Simulation summary

Calculations on Cs3Nb2AsSe11 (Cc, no. 9) with HSE06 hybrid DFT yield a formation enthalpy of -0.86 eV atom⁻¹.
With r2SCANh, we obtain for Li2SO4·H2O (P21) a cell parameter a of 5.445 angstrom, a b-axis lattice constant of 4.810 angstrom, a cell length c of 8.118 angstrom and a β angle of 107.09 deg. When it is measured, a = 5.455, b = 4.869, c = 8.176 Å (diffraction, on the paper's own axes).
Calculations on Mn3Al2Si3O12 (Ia-3d, no. 230) with PBE+U yield a formation enthalpy of -2.87 eV atom⁻¹. As measured, it has a formation enthalpy of -5695 kJ/mol (polycrystal).
Calculations on caesium bismuth telluride (CsBi4Te6) (C2/m, no. 12) with LAK yield a cell parameter a of 54.463 angstrom, a b-axis lattice constant of 4.542 angstrom, a cell length c of 14.890 angstrom and a β angle of 99.45 deg. Experimentally, CsBi4Te6 (C2/m) has a = 51.92, b = 4.402, c = 14.512 Å (single crystal, 293 K, single-crystal X-ray diffraction, on the paper's own axes).
With MS2, we obtain for face-centered cubic strontium a second-order elastic constant C33 of 16.1 GPa, a second-order elastic constant C44 of 11.4 GPa and a second-order elastic constant C66 of 11.4 GPa. Experiment gives Sr (Fm-3m) a C44 of 9.9 GPa (from measured phonon spectra).
With DFT (PBEsol), we obtain for K2S (Fm-3m) a cell parameter a of 7.333 angstrom. Measurements on it find a = 7.39 Å (fluorite, X-ray diffraction).
Calculations on alpha-manganese(II) molybdate with r2SCAN+U yield a V/N of 14.4 Å3/atom. In experiments on MnMoO4 (C2/m), the volume is 14.23 Å³/atom (diffraction).
Calculations on Ti2AlC MAX phase with RPBE yield a cell parameter a of 3.086 angstrom and a cell length c of 13.845 angstrom. As measured, it has a = 3.04, c = 13.6 Å (MAX phase).
Calculations on spinel MnCr2S4 (Fd-3m) with optB88-vdW yield a sound velocity, longitudinal of 5.83 km s⁻¹, a S-wave velocity V_S of 3.04 km s⁻¹ and a Θ_D of 384 K.
With r2SCAN+D4, we obtain for pyrite-type nickel disulphide (Pa-3, no. 205) (remark: in its own antiferromagnetic order) a magnetic moment per atom of 0.00 μ_B/atom.
With RPBE, we obtain for indium monobromide (InBr) (Cmcm, no. 63) (remark: it relaxed far from the starting structure) a theoretical direct gap E_g^dir of 2.58 eV. When it is measured, the smallest direct gap is 2.33 eV (2 K, polarised reflection).
Calculations on hexagonal iron monogermanide (P6/mmm, no. 191) with BEEF-vdW yield a V/N of 14.8 Å3/atom. Measurements on FeGe (P213) find a volume of 12.89 Å³/atom (diffraction).
Calculations on dipotassium telluride (K2Te) (Fm-3m, no. 225) with B3LYP yield a cell parameter a of 8.282 angstrom. Experimentally, it has a = 8.168 Å (antifluorite).
With SCAN, we obtain for β-sodium disulphide (P6_3/mmc, no. 194) a V/N of 21.6 Å3/atom. In the lab, Na2S2 (R-3m) shows a volume of 26.23 Å³/atom (diffraction).
With r2SCAN0, we obtain for filled skutterudite CeRu4P12 (structure relaxed at the r²SCAN level) a theoretical E_g of 0.76 eV. As measured, it has a band gap of 0.08 eV (filled skutterudite, NMR).
Calculations on barium diazide (Ba(N3)2) (P2_1/m, no. 11) with r2SCAN0 yield an ε_inf of 2.82.
Calculations on griceite (lithium fluoride) with HSE06 hybrid DFT yield an ε_inf of 1.96. As measured, LiF (Fm-3m) has an electronic permittivity of 1.92.
Calculations on hexaindium heptasulfide (In6S7) (P2_1/m, no. 11) with vdW-DF3-opt2 yield a V/N of 23.1 Å3/atom. Experiment gives In6S7 (P21/m) a volume of 22.86 Å³/atom (diffraction).
With HSE06 hybrid DFT, we obtain for Pb4FeSb6S14 (P2_1/c, no. 14) a cell parameter a of 4.068 angstrom, a b-axis lattice constant of 19.491 angstrom, a cell length c of 15.853 angstrom and a β angle of 92.24 deg.
Calculations on B2 IrAl (Pm-3m, no. 221) with r2SCAN+D3 yield a formation enthalpy of -1.05 eV atom⁻¹. As measured, IrAl (Pm-3m) has a formation enthalpy of -185.5 kJ/mol (powder, direct synthesis calorimetry).
Calculations on spinel tritin tetranitride (Fd-3m, no. 227) with rev-vdW-DF2 yield an orientation-averaged shear modulus G of 95.3 GPa, an aggregate Young's modulus of 240 GPa, a ν (polycrystalline) of 0.258, a second-order elastic constant C11 of 249 GPa, a second-order elastic constant C12 of 123 GPa and a second-order elastic constant C13 of 123 GPa. In experiments on it, the shear modulus is 64 GPa (γ, spinel, nanoindentation).
With DFT (PBE), we obtain for Mn2ZnAs2 (P-3m1) (remark: in its own antiferromagnetic order) a magnetic moment per atom of 0.00 μ_B/atom.
With vdW-DF2, we obtain for Pb4V2O4(Se2O5)(SeO3)4 (Fdd2, no. 43) a cell parameter a of 12.625 angstrom, a b-axis lattice constant of 25.766 angstrom and a cell length c of 13.408 angstrom. In experiments on it, a = 12.215, b = 25.029 Å (single crystal, 296 K, single-crystal X-ray diffraction, on the paper's own axes).
Calculations on cerium tritelluride (CeTe3) (Cmcm, no. 63) with optB88-vdW yield a V/N of 31.9 Å3/atom. In experiments on CeTe3 (Ama2), the volume is 31.13 Å³/atom (diffraction).